Simulation summary

## AuNiSn2 in R3
DFT-PBE results
calculated density: 9.989 g/cm3
mean NN distance: 2.651 Å
lattice parameter a: 7.266 Å
lattice parameter c: 16.14 Å
average of the 8 shortest interatomic distances from the Ni site: 2.701 Å

## ScNbP₂Cl₂ in Pm
PBE+D3(BJ) results
calculated density: 4.143 g/cm3
mean NN distance: 2.481 Å
lattice parameter a: 4.620 Å
b-axis lattice constant: 3.642 Å
lattice parameter c: 6.588 Å
β (conventional cell): 101.8 degrees

## rock-salt LaP in Fm-3m, +2.4% biaxial strain in the (001) plane
DFT-PBE results
calculated density: 4.890 g/cm3
mean NN distance: 3.003 Å
minimum first-shell coordination distance d_min of P: 3.003 Å
maximum distance from P to its first-shell neighbors: 3.099 Å
ε_zz (z normal to the (001) plane): -0.796 %
lab value: unstrained LaP (cubic, Fm-3m): density 5.18 g/cm³

## As₅SbSe₂Te₇ in P3m1
r²SCAN+D3(BJ) results
calculated density: 6.223 g/cm3
mean NN distance: 2.836 Å
lattice parameter a: 4.026 Å
lattice parameter c: 29.42 Å
average of the 6 shortest interatomic distances from the As site: 2.854 Å

## LiPtCd₂ in Fm3̄m
DFT-PBEsol results
calculated density: 10.64 g/cm3
mean NN distance: 2.787 Å
lattice parameter a: 6.436 Å
average of the 8 shortest interatomic distances from the Cd site: 2.787 Å

## CdSrCuO₃ in Imm2
DFT (LDA) results
calculated density: 6.831 g/cm3
mean NN distance: 2.039 Å
lattice parameter a: 3.281 Å
b-axis lattice constant: 3.821 Å
lattice parameter c: 12.08 Å
average of the 7 shortest interatomic distances from the Cd site: 2.446 Å

## zircon-type lutetium orthophosphate
DFT-PBEsol results
calculated density: 6.524 g/cm3
mean NN distance: 1.665 Å
lattice parameter a: 6.796 Å
lattice parameter c: 5.952 Å
closest interatomic contact involving lutetium: 2.253 Å
lab value: density 6.53 g/cm³, a = 6.783, c = 5.947 Å (xenotime)

## TaWCN in Cm
DFT-PBEsol results
calculated density: 15.44 g/cm3
mean NN distance: 2.175 Å
lattice parameter a: 7.608 Å
b-axis lattice constant: 2.918 Å
lattice parameter c: 5.057 Å
β (conventional cell): 131.5 degrees

## SbB₅N₆ in P3m1
DFT-PBE results
calculated density: 4.856 g/cm3
mean NN distance: 1.624 Å
lattice parameter a: 2.677 Å
lattice parameter c: 14.32 Å
average of the 4 shortest interatomic distances from the Sb site: 2.210 Å

## Pb₃SnC₂ in P3̄m1
DFT (r2SCAN) results
calculated density: 8.386 g/cm3
mean NN distance: 2.114 Å
lattice parameter a: 6.903 Å
lattice parameter c: 7.335 Å
average of the 2 shortest interatomic distances from the Pb site: 2.446 Å

## tungsten dioxide in I4₁/amd
DFT (r2SCAN) results
calculated density: 11.03 g/cm3
mean NN distance: 1.988 Å
lattice parameter a: 3.974 Å
lattice parameter c: 8.230 Å
average of the 6 shortest interatomic distances from the W site: 2.026 Å
lab value: WO2 (δ, P21/c): density 10.82 g/cm³ (theoretical (X-ray) density)

## BiPd in P2₁/c
DFT (r2SCAN) results
calculated density: 12.19 g/cm3
mean NN distance: 2.865 Å
lattice parameter a: 5.648 Å
b-axis lattice constant: 10.80 Å
lattice parameter c: 5.723 Å
β (conventional cell): 99.88 degrees
lab value: BiPd (sobolevskite, P63/mmc): density 11.88 g/cm³ (X-ray density)

## GaAlBP₃ in P3m1
DFT-PBE results
calculated density: 3.127 g/cm3
mean NN distance: 2.182 Å
lattice parameter a: 3.652 Å
lattice parameter c: 18.43 Å
first-shell ⟨d⟩ at the P site: 2.248 Å

## BiNbSe4 in Cmmm
DFT-PBEsol results
calculated density: 6.224 g/cm3
mean NN distance: 2.601 Å
lattice parameter a: 9.291 Å
b-axis lattice constant: 9.353 Å
lattice parameter c: 3.793 Å
first-shell ⟨d⟩ at the Se site: 2.562 Å

## ZnHgF₃ in R3̄c
DFT-PBEsol results
calculated density: 8.104 g/cm3
mean NN distance: 2.151 Å
lattice parameter a: 5.737 Å
lattice parameter c: 13.93 Å
average of the 6 shortest interatomic distances from the Zn site: 2.042 Å

## SnNbS₂Se₂ in P3m1
PBE+D3(BJ) results
calculated density: 5.452 g/cm3
mean NN distance: 2.571 Å
lattice parameter a: 3.574 Å
lattice parameter c: 11.94 Å
average of the 6 shortest interatomic distances from the Nb site: 2.570 Å

## RbCuTaN2 in P-4m2
DFT-PBE results
calculated density: 6.308 g/cm3
mean NN distance: 2.275 Å
lattice parameter a: 3.775 Å
lattice parameter c: 6.612 Å
average of the 4 shortest interatomic distances from the Ta site: 2.069 Å

## Fe₂PtNi₂ in I4mm
DFT-PBEsol results
calculated density: 11.92 g/cm3
mean NN distance: 2.500 Å
lattice parameter a: 2.590 Å
lattice parameter c: 17.62 Å
average of the 12 shortest interatomic distances from the Pt site: 2.621 Å

## silver(I) selenide in P2₁/c
DFT (r2SCAN) results
calculated density: 7.655 g/cm3
mean NN distance: 2.663 Å
lattice parameter a: 7.382 Å
b-axis lattice constant: 4.851 Å
lattice parameter c: 7.626 Å
β (conventional cell): 110.5 degrees
lab value: Ag2Se (P21/c): a = 4.296, b = 6.998 Å (nanostructure, powder XRD, on the paper's own axes); Ag2Se (P212121): density 8 g/cm³

## face-centered cubic platinum
DFT-PBE results
calculated density: 20.71 g/cm3
mean NN distance: 2.807 Å
lattice parameter a: 3.970 Å
average of the 12 shortest interatomic distances from the Pt site: 2.807 Å
lab value: density 21.45 g/cm³ (native platinum), a = 3.924 Å (fcc)

## Pt3Zn3Sn2 in Pmm2
DFT-PBE results
calculated density: 11.88 g/cm3
mean NN distance: 2.672 Å
lattice parameter a: 4.050 Å
b-axis lattice constant: 5.852 Å
lattice parameter c: 6.011 Å
first-shell ⟨d⟩ at the Zn site: 2.634 Å

## ZrPtP₂Br₂ in Pm
PBE+D3(BJ) results
calculated density: 6.457 g/cm3
mean NN distance: 2.484 Å
lattice parameter a: 4.404 Å
b-axis lattice constant: 3.990 Å
lattice parameter c: 7.439 Å
β (conventional cell): 91.55 degrees

## PtPd₃CuAl₃ in P4mm
DFT-PBE results
calculated density: 9.533 g/cm3
mean NN distance: 2.621 Å
lattice parameter a: 3.134 Å
lattice parameter c: 11.68 Å
average of the 14 shortest interatomic distances from the Pd site: 2.834 Å

## tetragonal rutile stannic oxide
DFT-PBEsol results
remark: doubtful
calculated density: 6.884 g/cm3
average of the 6 shortest interatomic distances from the Sn site: 2.065 Å
lab value: density 6.99 g/cm³ (cassiterite, gem-quality mineral)